DFT results

[r2SCAN] ClFN2Th2 in R3m: mean clamped-ion dielectric constant = 4.789, directionally averaged long-wavelength refractive index = 2.188, refractive index difference n_e − n_o = -0.229
[SevenNet-0 (machine-learned potential)] MoSi2-type AlAu2 in I4/mmm: average volume per atom = 16.9 Å³ per atom
[HSE06] AlGa5N2P4 in P3m1 (remark: doubtful: it includes the strain energy of another functional's geometry): E_form = -0.33 eV/atom
[MS1] Ti2PdAl3 in R-3m (remark: doubtful: it includes the strain energy of another functional's geometry): E_form = -0.63 eV/atom
[PBEsol] MgFe2SiP in I4mm: calculated E_gap = 0.00 eV
[PBEsol] Al3AsInN3 in Pm: softest optical mode frequency at q = 0 (negative if unstable) = 76.57 cm-1
[PET-OMat-S (machine-learned potential)] CuAsSe in Pnma: average volume per atom = 22.1 Å³ per atom; vs observed: CuAsSe (Pbcn): volume = 21.29 Å³/atom (diffraction)
[PET-OMAD-S (machine-learned potential)] AuBaBiCa in F-43m: B_0 = 39 GPa